MnP-type NiSi (No. 62)
functional: DFT-PBE
average volume per atom: 12.2 Å^3/atom
experimental value: volume 12.15 Å³/atom (diffraction)

NaAgF2 (No. 123)
functional: DFT-PBEsol
lowest Γ-point phonon frequency excluding acoustic modes (imaginary reported as negative): 77.85 cm⁻¹
direction-averaged optical dielectric constant: 3.275
orientationally averaged refractive index in the long-wavelength limit: 1.810

NiRu (P4/mmm)
functional: RPBE
average DOS within approximately ±0.2 eV of the Fermi level: 1.433 states/eV per atom
Fermi-surface average of v_F: 3.547 10⁵ m/s

MgCu2-type CaAl2, P = 2 GPa
functional: PBE+D4
average DOS within approximately ±0.2 eV of the Fermi level: 0.439 states/eV per atom

hexagonal-diamond Ge (No. 194)
functional: AM05
lowest Γ-point phonon frequency excluding acoustic modes (imaginary reported as negative): 51.37 cm⁻¹

cubic BaSnO3 (Pm-3m)
functional: DFT-PBE
average volume per atom: 14.7 Å^3/atom
experimental value: volume 13.87 Å³/atom (diffraction)

Bi2PbHfO6 (No. 148), P = 3 GPa
functional: DFT-PBEsol
effective mass of electrons: 0.71 m_0

ScGaAl2N4 (Pm)
functional: DFT (LDA)
remark: doubtful: it includes the strain energy of another functional's geometry
heat of formation: -1.67 eV per atom

In5Al3N4P4 (P3m1), +3% biaxial strain in the (0001) plane, other dimensions held
functional: PET-OMAD-S+D3(BJ) (machine-learned potential)
energy relative to the unstrained structure: 20.07 meV atom⁻¹
⟨σ_∥⟩ (tension positive): 5.627 GPa

Ga6Se7 (No. 11), P = 8 GPa
functional: DFT-PBEsol
(V − V_0)/V_0: -11.30 %

BaTiO3 (Cmcm), at 4 GPa
functional: DFT-PBEsol
VRH shear modulus G: 92.94 GPa
Young's modulus E in the Hill approximation: 236.8 GPa
relative enthalpy ΔH vs. the Pm-3m polymorph: 231.1 meV atom⁻¹
experimental value: BaTiO3 (P4mm) at ambient pressure: Young's modulus 118 GPa (ceramic, poled); BaTiO3 (tetragonal, P4mm) at ambient pressure: shear modulus 67 GPa (polycrystal, 293 K)

Zr5CuSn3 (No. 193)
functional: DFT-PBEsol
lattice parameter along the a axis: 8.556 Å
lattice parameter c: 5.805 Å
crystal density: 7.903 g/cm3
mean distance to the closest neighbouring atom: 2.810 Å
distance from tin to the closest atom in its first coordination shell: 2.922 Å
maximum first-shell bond length around tin: 3.086 Å
experimental value: a = 8.6, c = 5.868 Å (X-ray diffraction)

VReS4 (No. 187), P = 2 GPa
functional: r²SCAN+rVV10
average DOS within approximately ±0.2 eV of the Fermi level: 0.895 states/eV per atom

SiO2 (I4/mmm), at 6 GPa
functional: non-SCC DFTB (tight binding)
average volume per atom: 16.0 Å^3/atom
experimental value: SiO2 (P3221) at ambient pressure: volume 12.56 Å³/atom (298 K, diffraction)

HfSn3O8 (No. 12)
functional: DFT-PBE
calculated band-gap energy: 1.78 eV

Mo3SiC4 (No. 215)
functional: SevenNet-l3i5 (machine-learned potential)
heat of formation: 0.41 eV per atom